First-principles data

| compound | space group | case | expt. | method | remark | result |
|---|---|---|---|---|---|---|
| monoclinic K3Cd2SbO6 | C2/m | substitutional tungsten impurity at the antimony site (WSb), in the growth limit that most favours this defect | - | r2SCAN with HSE06 band edges | further charges may be stable | defect formation energy E^f for a mid-gap Fermi level 0.28 eV |
| Ir4PdAl5 | P4/mmm | - | - | r²SCAN | - | hyperbolic window width 0.00 eV |
| triclinic C10H14Cl2MnN2O2 | P-1 | - | - | r2SCAN + spin-orbit coupling | - | MCA constant 0.0017 MJ/m³; magnetocrystalline anisotropy energy 0.0032 meV per magnetic atom |
| cubic lithium iodide | Fm-3m | - | LiI (Fm-3m): highest zone-centre phonon 144 cm⁻¹ (film, far-infrared transmission) | optB86b-vdW | without LO-TO splitting | top zone-centre optical mode 151 cm^-1 |
| rhombohedral gold bismuth antimonide Au2Bi2Sb | R-3m | - | - | r2SCAN+rVV10 | - | Vzz at the Au nucleus 4.26 ×10²¹ V/m²; asymmetry parameter η of the Au EFG tensor 0.00; absolute value of the nuclear quadrupole coupling constant of gold 56.4 MHz; highest zero-field quadrupole resonance frequency of the Au nuclei 28.2 MHz |
| orthorhombic intermetallic Rb3In2Bi3 | Cmcm | - | - | r2SCAN+rVV10 | - | DOS at the Fermi level (SOC included) 0.05 per eV per atom |
| orthorhombic intermetallic Cu2PtSn | Pmmn | - | - | r²SCAN | - | Vzz at the Pt nucleus -7.22 ×10²¹ V/m²; asymmetry parameter η of the Pt EFG tensor 0.57 |
| tetragonal intermetallic Sr2Cu3AuAl4 | P-4m2 | 197Au Mössbauer spectrum | - | r²SCAN | - | Au Mössbauer ΔEQ 0.24 mm/s; Vzz at the Au nucleus 2.25 ×10²¹ V/m²; asymmetry parameter η of the Au EFG tensor 0.00 |
| hexagonal nickel gold oxide NiAuO2 | P6_3/mmc | 197Au Mössbauer spectrum | - | r²SCAN | - | Au Mössbauer ΔEQ -2.87 mm/s; Vzz at the Au nucleus -27.1 ×10²¹ V/m²; asymmetry parameter η of the Au EFG tensor 0.00 |
| CuIrF6 | P-1 | - | - | r2SCAN+U | - | absolute value of the nuclear quadrupole coupling constant of iridium 669 MHz; highest zero-field quadrupole resonance frequency of the Ir nuclei 338 MHz |
| monoclinic AlNbO4 | C2/m | Ti on Nb's site | - | r2SCAN with HSE06 band edges | further charges may be stable | transition level ε(0/−1) measured from the VBM 1.44 eV; transition level ε(0/−1) measured down from the CBM 3.23 eV |
| monoclinic thallium mercury bromide TlHgBr5 | C2/c | - | - | r2SCAN+rVV10 | - | Vzz at the Hg nucleus 16.0 ×10²¹ V/m²; asymmetry parameter η of the Hg EFG tensor 0.85; absolute value of the nuclear quadrupole coupling constant of mercury 149 MHz; highest zero-field quadrupole resonance frequency of the Hg nuclei 83.2 MHz |
| Ca2PtSn | P21/m | - | - | r²SCAN | - | universal anisotropy 3.3 |
| orthorhombic In5As3Se3 | Pmm2 | - | - | r2SCAN+rVV10 | - | root-mean-square displacement of selenium atoms along a at 298 K 0.160 Å; square root of the b-axis mean-square displacement of Se at 298 K 0.121 Å; 298 K rms displacement ⟨u_c²⟩^(1/2) of selenium atoms 0.128 Å |
| monoclinic CeGeOS2 | P2_1/m | - | - | r²SCAN | - | nearest-neighbour Ce–O distance 2.29 Å; nearest-neighbour Ge–S distance 2.38 Å |
| hexagonal intermetallic LaIr3Pd2 | P6/mmm | - | - | r²SCAN | - | absolute value of the nuclear quadrupole coupling constant of iridium 237 MHz; highest zero-field quadrupole resonance frequency of the Ir nuclei 119 MHz |
| tetragonal intermetallic RhAuAl2 | P4/mmm | - | - | r²SCAN | - | Vzz at the Au nucleus 2.97 ×10²¹ V/m²; asymmetry parameter η of the Au EFG tensor 0.00; absolute value of the nuclear quadrupole coupling constant of gold 39.2 MHz; highest zero-field quadrupole resonance frequency of the Au nuclei 19.6 MHz |
| orthorhombic cesium gold americium selenide CsAuAmSe3 | Cmcm | - | - | r2SCAN+rVV10 | - | absolute value of the nuclear quadrupole coupling constant of gold 140 MHz; highest zero-field quadrupole resonance frequency of the Au nuclei 70.0 MHz |
| Cd2SnO4 | Pbam | - | - | GW (G0W0 from r2SCAN) | - | calculated energy band gap 2.27 eV |
| tetragonal copper gold silicide Cu5Au2Si | I4/mmm | 197Au Mössbauer spectrum | - | r²SCAN | - | Au Mössbauer ΔEQ 0.32 mm/s; Vzz at the Au nucleus 3.05 ×10²¹ V/m²; asymmetry parameter η of the Au EFG tensor 0.00 |
| tetragonal Cs2AuI6Br | I4/mmm | - | - | r2SCAN+rVV10 | - | Vzz at the Au nucleus 11.5 ×10²¹ V/m²; asymmetry parameter η of the Au EFG tensor 0.00 |
| BaS3 | P21212 | - | - | r2SCAN + spin-orbit coupling | The undoped crystal's own electrons and holes change the coefficient by 10 μV/K or more up to 10¹⁸ per cm³ at 900 K, and the second set's often at heavier doping and lower temperature too. Those values hang on the gap, and on giving electrons and holes the same relaxation time. r2SCAN usually makes a gap too narrow. HSE06 gives these bands a gap of 1.98 eV | ratio of a-axis electrical conductivity to relaxation time at 600 K without doping 1.3e-05 ×10¹⁸ per Ω m s; σbb/τ at zero doping and T = 600 K 0.00010 ×10¹⁸ per Ω m s; undoped electrical conductivity over relaxation time along the c axis at 600 K 4.1e-05 ×10¹⁸ per Ω m s |
| ilmenite-type TiSnO3 | R-3 | Nb on Ti's site, in the growth that favours it most | - | r2SCAN+rVV10 with HSE06 band edges | - | defect formation energy E^f for a mid-gap Fermi level 0.59 eV |
| trigonal scandium carbide Sc4C | P-3m1 | - | - | r²SCAN | - | average partial charge on scandium by Bader partitioning 0.58 e |
| CsSm(CO3)2 | C2/c, no. 15 | magnesium incorporated on the samarium sublattice, at the allowed chemical potentials that minimize its formation energy | - | r2SCAN with HSE06 band edges | further charges may be stable | defect formation energy E^f for a mid-gap Fermi level 0.30 eV |
| tetragonal magnesium iridium zinc boride Mg2Ir5ZnB2 | P4/mbm | - | - | r²SCAN | - | lowest bare plasma energy over all polarisations 4.09 eV; energy of the lowest-lying plasmon 22.07 eV |
| tetragonal calcium platinum copper silicide CaPtCuSi2 | I-4m2 | - | - | r²SCAN | - | Vzz at the Si nucleus 0.88 ×10²¹ V/m² |
| NaMnF3 | R3c | - | - | r2SCAN + spin-orbit coupling | - | mL(Mn) with spins along the c direction 0.002 μ_B; Mn orbital moment for magnetization along the a axis 0.002 μ_B |
| rock salt cadmium oxide | - | hydrogen interstitial (H_i), in the growth limit that most favours this defect | - | r2SCAN with HSE06 band edges | - | E_f(q = +1, EF = E_VBM) -0.71 eV; E_f(q = 0, EF = E_VBM) 0.18 eV |
| CaWN3 | C2/m | - | - | r2SCAN shifted to the HSE06 gap | - | 589 nm absorption coefficient due to k-conserving transitions 7.8 per μm |
| rutile SnO2 | P42/mnm | Ni on Sn's site | - | r2SCAN with HSE06 band edges | - | transition level ε(−1/−2) measured down from the CBM 0.26 eV |
| Cu6Au2Ga | C2/m | 197Au Mössbauer spectrum | - | r²SCAN | - | Au Mössbauer ΔEQ -1.65 mm/s; Vzz at the Au nucleus -15.0 ×10²¹ V/m²; asymmetry parameter η of the Au EFG tensor 0.48 |